DFT results

PBEsol predicts that KLiS [P4/nmm] has a volume of 21 Å3/atom.
LDA gives L12 Ag₃In a volume of 17 Å3/atom. As measured, it has a volume of 17.79 Å³/atom (diffraction).
PBE predicts that ordered In₀.₅Al₀.₅N [P3m1] (+1.6% equibiaxial strain in (0001)) has a volume of 14 Å3/atom.
PBEsol predicts that Cu3Au-type HfIr₃ (+1.2% equibiaxial strain in (001)) has a volume of 15 Å3/atom. Measurements on unstrained HfIr3 (Pm-3m) find a volume of 15.23 Å³/atom (diffraction).